hexagonal ε-niobium mononitride, started as P63/mmc / LDA / average volume per atom 11 Å3/atom; vs experimental value: NbN (Fm-3m): volume = 10.57 Å³/atom (diffraction)
InGaSeTe (P3m1) / r2SCAN / calculated bandgap 0.4 eV
InFeO₃ (Pm-3m) / PBE / crystal density 6.654 g cm⁻³ / average distance from each atom to its closest neighbor 2.054 angstrom / unit cell dimension a 3.793 angstrom / average nearest-neighbor distance at the 12-coordinate In site 2.682 angstrom
HfTi₃O₈ (Pm) / PBE / calculated bandgap 2.8 eV
CaH₂O₂, free-standing 2D crystal, -3% biaxial strain in its plane / r2SCAN / electron affinity (EA) 0.7 eV
CuIn₂Sn₂ (C2/c), +1% biaxial strain in the (100) plane / PBE / average DOS within approximately ±0.2 eV of the Fermi level 0.418 states/eV per atom
SrZn₂Sb₂ (P-3m1) / r2SCAN / unit cell dimension a 4.513 angstrom / lattice parameter c 7.743 angstrom / crystal density 5.617 g cm⁻³ / average distance from each atom to its closest neighbor 2.837 angstrom; vs experimental value: a = 4.503, c = 7.721 Å (polycrystal)
lithium indium ditelluride (I-42d), on the lattice of LiGaTe2 / PBEsol / average distance from each atom to its closest neighbor 2.640 angstrom / average nearest-neighbor distance at the 4-coordinate In site 2.745 angstrom
MnFe₃ (P4/mmm), +3% biaxial strain in the (100) plane / LDA (VWN) / average DOS within approximately ±0.2 eV of the Fermi level 1.125 states/eV per atom / mean Fermi velocity ⟨vF⟩ 2.448 10⁵ m/s / spin polarisation near the Fermi level 37.59 % / maximum site-projected spin moment 2.322 μ_B
Sc2CuSnN4 (P-6m2) / LAK / calculated bandgap 0.0 eV
YBi2O4Cl (P4/mmm), +2.25% uniaxial strain along [001] / HSE06@PBE / calculated bandgap 2.5 eV; vs experimental value: YBi2O4Cl (P4/mmm): optical gap = 2.5 eV (from a Tauc plot that assumes an indirect gap, at an unstated temperature, by diffuse reflectance, on a powder)
CCOC (I4/mmm), +1% biaxial strain in the (001) plane / LDA / average volume per atom 15 Å3/atom; vs experimental value: unstrained Ca2CuO2Cl2 (I4/mmm): volume = 15.99 Å³/atom (diffraction)
Cs₃TiF₇ (P4/mbm), +1.2% biaxial strain in the (001) plane / PBE / average volume per atom 22 Å3/atom; vs experimental value: unstrained Cs3TiF7 (P4/mbm): volume = 20.60 Å³/atom (diffraction)
LiAgTa₂O₆ (R32), -1.5% biaxial strain in the (0001) plane / PBEsol / unit cell dimension a 5.269 angstrom / lattice parameter c 13.98 angstrom / crystal density 8.487 g cm⁻³ / average distance from each atom to its closest neighbor 2.012 angstrom / shortest Ag–neighbor distance in the first coordination shell 2.239 angstrom / longest Ag–neighbour distance in the first coordination sphere 2.239 angstrom
MgO (Pm-3n), -3% biaxial strain in the (001) plane, other dimensions held / PBE / average distance from each atom to its closest neighbor 1.945 angstrom / shortest O–neighbor distance in the first coordination shell 1.941 angstrom / longest O–neighbour distance in the first coordination sphere 1.956 angstrom
SnSi₅ (P3m1), -1% biaxial strain in the (0001) plane / GFN1-xTB (tight binding) / average volume per atom 23 Å3/atom
In₂Ga₂PSb₃ (R3m), on the lattice of In2Ga2AsSb3 / r2SCAN / average DOS within approximately ±0.2 eV of the Fermi level 0.071 states/eV per atom
TaZrCN (R3m) / SevenNet-0 (machine-learned potential) / average volume per atom 12 Å3/atom
GaAlAsSb (R3m) / PET-OMat-S (machine-learned potential) / E_f -0.3 eV/atom
bismuth(I) chloride (C2/m) / r2SCAN+D4 / average volume per atom 32 Å3/atom
ZrSnSe₄ (C2/m), +1% uniaxial strain along [001] / LDA / total energy per atom referenced to zero strain 0.578 meV per atom / tension-positive uniaxial stress 0.658 GPa
Ga₂AlN₂Sb (Imm2) / PET-MAD-S 1.6 (machine-learned potential) (remark: doubtful: it relaxed to a cell whose proportions differ from the given one's by over 8%; without LO-TO splitting) / highest phonon wavenumber at q = 0 (without LO–TO splitting) 751 cm⁻¹
WO3 (P4/nmm) / PET-MAD-S 1.6 (machine-learned potential) / wavenumber of the lowest-lying optical phonon at the Brillouin zone centre (negative if imaginary) -117.8 cm⁻¹
GaInPSb (Pmm2) / PBE / θD from elastic constants 261.6 K
hafnium dioxide (P4₂/nmc), -0.8% uniaxial strain along [100] / r2SCAN / total energy per atom referenced to zero strain 0.539 meV per atom / tension-positive uniaxial stress -1.947 GPa
W₃Ru (P2/m) / PBEsol / average DOS within approximately ±0.2 eV of the Fermi level 0.868 states/eV per atom / mean Fermi velocity ⟨vF⟩ 4.453 10⁵ m/s
Lu2ScZn9 (P-3m1) / RPBE (remark: without LO-TO splitting) / highest phonon wavenumber at q = 0 (without LO–TO splitting) 235 cm⁻¹
Pb₃ZnTe₄ (R-3m) / PET-MAD-S 1.6 (machine-learned potential) / average volume per atom 32 Å3/atom
AuGaSe2 (R3m) / PBE (remark: without LO-TO splitting) / highest phonon wavenumber at q = 0 (without LO–TO splitting) 226 cm⁻¹
rock-salt cadmium(II) sulfide / PBE0@PBE / calculated direct band gap 3.151 eV; vs experimental value: CdS (P63mc): band gap = 2.42 eV
wurtzite indium(III) phosphide (P6₃mc), +1% biaxial strain in the (0001) plane / PBEsol / total energy per atom referenced to zero strain 1.869 meV per atom / ⟨σ∥⟩ (tension positive) 1.388 GPa
zinc-blende cuprous chloride (F-43m), +2% uniaxial strain along [001], other dimensions held / PBE+D4 (remark: without LO-TO splitting) / highest phonon wavenumber at q = 0 (without LO–TO splitting) 152 cm⁻¹; vs experimental value: unstrained CuCl (F-43m): highest zone-centre phonon = 173 cm⁻¹ (single crystal, 80 K, Raman)